DFT results

rutile-type ZrO2 (P42/mnm), -2.25% biaxial strain in the (001) plane, other dimensions held / MS2 / theoretical direct band gap 4.126 eV; vs experiment: unstrained ZrO2 (monoclinic, P21/c): smallest direct gap 5.3 eV (electron energy loss spectroscopy)